{"compound": "NbW3S8", "space_group": "Pmm2", "system": "+2.4% [001] uniaxial strain, lateral dimensions fixed", "method": "PBE+D3(BJ)", "average nearest-neighbor distance ⟨d_NN⟩ [Å]": 2.418, "d_min(S–first shell) [Å]": 2.414, "longest center-to-vertex distance in the S coordination polyhedron [Å]": 2.473}
{"compound": "SbNbO4", "space_group": "Cmmm", "method": "PBEsol", "formation energy from the elements [eV per atom]": -2.0}
{"compound": "Ca4Bi2PN", "space_group": "Amm2", "method": "PBE", "average volume per atom [Å3/atom]": 27}
{"compound": "BiSb", "space_group": "P21/m", "system": "-2% uniaxial strain along [001]", "method": "PBE", "σ (uniaxial, tension positive) [GPa]": -1.589}
{"compound": "Ga4N3Cl3", "system": "sheet, -1% uniaxial strain along a shortest lattice vector", "method": "PBE+D3(BJ)", "remark": "doubtful", "conduction band minimum below the vacuum level [eV]": 4.1}
{"compound": "Ge2Si3", "space_group": "C2/m", "method": "r2SCAN", "remark": "doubtful", "average electron effective mass [mₑ]": 0.26}
{"compound": "TiO2", "space_group": "P3221", "system": "+1.6% uniaxial deformation along [1-100]", "method": "GFN1-xTB (tight binding)", "average volume per atom [Å3/atom]": 17, "expt.": "unstrained TiO2 (P42/mnm): volume = 10.39 Å³/atom (300 K, diffraction)"}
{"compound": "Ga2NBr", "space_group": "P-6m2", "method": "r2SCAN+rVV10", "average volume per atom [Å3/atom]": 21}